At the rSCAN level, rhombohedral Ti<sub>4</sub>C<sub>3</sub>N (space group R-3m) (+1.5% biaxial strain parallel to (0001), zero out-of-plane strain) shows an average DOS within approximately ±0.2 eV of the Fermi level of 0.193 states/eV per atom.
At the GGA-PBE level, Pt shows an incompressibility of 249 GPa. Experimentally, it has a bulk modulus of 280 GPa (polycrystal, annealed, commercial purity).
According to PBE+D3, cubic Li<sub>3</sub>Zn (space group Fm-3m) has a volume per atom of 15.9 Å^3/atom.
According to GGA-PBE, orthorhombic TaWMo (space group Fmm2) (ε_[100] = +1.5%, uniaxial) has a volume per atom of 16.7 Å^3/atom.
According to GGA-PBEsol, rhombohedral ordered Sn<sub>0.75</sub>Si<sub>0.25</sub>O<sub>2</sub> (space group R-3) (-1% (0001) biaxial strain) has a relative change in the (0001) interplanar spacing of 0.527 %.
At the PBEsol+D3 level, rhombohedral LuBiAl<sub>2</sub>O<sub>6</sub> (space group R3) shows a calculated min. direct gap of 2.964 eV.
At the SevenNet-0 (machine-learned potential) level, orthorhombic CaFe<sub>2</sub>O<sub>4</sub> (space group Cmcm) (ε_[001] = +2%, uniaxial) shows a volume per atom of 11.2 Å^3/atom.
According to GGA-PBE, trigonal Zr<sub>2</sub>InS<sub>3</sub> (space group P-3m1) (at p = 0.5 GPa) has an average DOS within approximately ±0.2 eV of the Fermi level of 0.473 states/eV per atom.
At the r²SCAN level, tetragonal IrPtAl<sub>2</sub> (space group P4/mmm) (remark: doubtful: it includes the strain energy of another functional's geometry) shows a heat of formation of -0.97 eV per atom.
At the GGA-PBE level, trigonal HfMoN<sub>2</sub> (space group P-3m1) shows a softest optical mode frequency at q = 0 (negative if unstable) of 147.1 cm-1.
At the SevenNet-0 (machine-learned potential) level, cubic MgCNi<sub>3</sub> (space group Pm-3m) (-1.6% (001) biaxial strain) shows a strain energy E<sub>s</sub> of 3.408 meV atom⁻¹ and a direction-averaged in-plane stress σ<sub>ip</sub> (positive for tension) of -3.161 GPa.
At the GGA-PBEsol level, AlPO4 (space group I-4) shows a volume per atom of 15.8 Å^3/atom. In the lab, AlPO4 (P3121) shows a volume of 12.86 Å³/atom (diffraction).
According to DFT-LDA, monoclinic As<sub>3</sub>Sb (space group Pm) (at p = 0.5 GPa) (remark: without LO-TO splitting) has a highest Γ-point phonon frequency of 217 cm-1.
At the PBE+D3(BJ) level, 1T-HfSe<sub>2</sub> (space group P-3m1) (-0.75% (0001) biaxial strain) shows a calculated min. direct gap of 1.264 eV. Measurements on unstrained HfSe2 (1T, P-3m1) find a smallest direct gap of 2.02 eV (reflectivity).
According to PBE+U, monoclinic AgFePO<sub>4</sub> (space group P2<sub>1</sub>/c) has a unit-cell edge length a of 5.317 Å, a b of 10.80 Å, a cell length c of 8.943 Å and a ∠(a, c) of the conventional cell of 124.3 deg.
According to GGA-PBE, rhombohedral ordered Sc<sub>0.5</sub>In<sub>0.5</sub>N (space group R-3m) (ε_[1-100] = -1.2%, uniaxial) has a volume per atom of 12.2 Å^3/atom.